Calculated properties

GW (G0W0@PBE) run on MgSn₅O₆ (space group Pm) finished: calculated minimum vertical band gap = 1.957 eV
LDA run on Nb2O5 (space group Pmmn) finished: atomic volume = 14 Å^3/atom; vs expt.: Nb2O5 (C2/c): volume 11.91 Å³/atom (diffraction)
PBEsol run on double perovskite barium nickel tungstate finished: density ρ = 7.844 g cm⁻³, average nearest-neighbor distance ⟨dNN⟩ = 2.132 angstrom, lattice constant a = 8.038 angstrom, mean bond length between the Ba site and its 12 nearest neighbours = 2.843 angstrom; vs expt.: a = 8.067 Å (powder XRD)
vdW-DF2 run on manganese telluride (space group Cmc2₁) finished: max. atomic spin moment ms = 4.206 Bohr magnetons; vs expt.: MnTe (NiAs type, P63/mmc): ordered moment 5 μB (for Mn)
PBE run on SnGeScSb3Te8 (space group Pm) finished: enthalpy of formation = -0.2 eV/atom
PBE run on Mg₂PdAg (space group P4/mmm), (110)-plane biaxial strain: +3.6% finished: calculated VBM–CBM gap = 0.0 eV
PBE run on MoCrNi₂ (space group P4/mmm) (remark: doubtful) finished: density ρ = 9.012 g cm⁻³, average nearest-neighbor distance ⟨dNN⟩ = 2.520 angstrom, lattice constant a = 2.552 angstrom, lattice constant c = 7.509 angstrom, mean bond length between the Cr site and its 12 nearest neighbours = 2.523 angstrom
LDA run on 1T-vanadium ditelluride (space group P-3m1) finished: calculated VBM–CBM gap = 0.0 eV
PET-OMAD-S (machine-learned potential) run on TaMo (space group R-3m), (0001)-plane biaxial strain: +3% finished: atomic volume = 17 Å^3/atom
PET-OMat-S (machine-learned potential) run on Fe₂Ru₃Ni₃ (space group Pmmm), +2.4% axial strain in the [010] direction finished: energy relative to the unstrained structure = 3.510 meV atom⁻¹, σ (uniaxial, tension positive) = 3.981 GPa
vdW-DF-cx run on cubic Laves phase CaAl₂ finished: density of states within about 0.2 eV of the Fermi energy = 0.472 states/eV per atom
LAK run on W₃Se₄Te₂ (space group P3m1) finished: density of states within about 0.2 eV of the Fermi energy = 0.314 states/eV per atom
rev-vdW-DF2 run on cotunnite-type stannous chloride finished: directional harmonic mean hole mass ⟨1/mh*⟩⁻¹ = 1.406 m_e
r2SCAN run on marcasite-type ruthenium diarsenide, at 8 GPa finished: calculated VBM–CBM gap = 0.6 eV; vs expt.: RuAs2 (Pnnm) at ambient pressure: optical gap 0.8 eV (powder, 295 K, approximate, diffuse reflectance)
PBE run on In₃AlO₆ (space group R3), -0.8% axial strain in the [0001] direction finished: calculated VBM–CBM gap = 1.6 eV
PBEsol run on Mg₃SeTe₂ (space group P-3m1) finished: enthalpy of formation = -0.9 eV/atom